At the DFT-r2SCAN level, MgHg3S4 [R3m, rhombohedral] (+2.4% (0001) biaxial strain, out-of-plane dimension fixed) shows a calculated band gap of 0.27 eV. According to DFT (LDA), KAlSe2 [I-42d, tetragonal] has a CBM effective mass of 0.24 m₀. At the SOGGA11 level, TaTi2Si2C5 [P3m1, trigonal] shows a DOS within ~0.2 eV of E_F of 0.377 states/eV per atom. At the DFT-HSE06 level, sillimanite (Al2SiO5) shows a calculated lowest direct band-gap energy E_dir of 7.257 eV and a median optical transition energy of 15.19 eV. Experimentally, it has a band gap of 9.1 eV (single crystal, XPS valence edge plus core-level electron energy loss onset). According to TASK, CdB2O4 [I4/m] (-3.6% uniaxial strain along [001]) has a CBM effective mass of 0.71 m₀. At the r²SCAN-L level, Ba5SrTi4O14 [Amm2, orthorhombic] (1.5 GPa) shows a CBM effective mass of 0.69 m₀. According to TM, TaHgCu [P4/nmm, tetragonal] (at the lattice parameters of TaAgCu) has a DOS within ~0.2 eV of E_F of 0.517 states/eV per atom. At the HLE17 level, TaSi4C5 [P3m1, trigonal] shows a DOS within ~0.2 eV of E_F of 0.280 states/eV per atom. At the optPBE-vdW level, trinickel tetraselenide (Ni3Se4) [Fd-3m, cubic] shows a ΔE_f of -0.30 eV per atom. At the DFT-r2SCAN level, LaAu4Ge3 [P4/mmm, tetragonal] shows a DOS within ~0.2 eV of E_F of 0.376 states/eV per atom. At the DFT-HSE06 level, MgAgGaTe3 [Cm, monoclinic] shows an average volume per atom of 31.9 Å3/atom. At the DFT-r2SCAN level, Cd5HgS3TeSe2 [Cm, monoclinic] (-1.6% biaxial strain parallel to (001)) shows an E_strain of 3.209 meV per atom and a half-trace of the in-plane stress tensor (compression negative) of -1.054 GPa.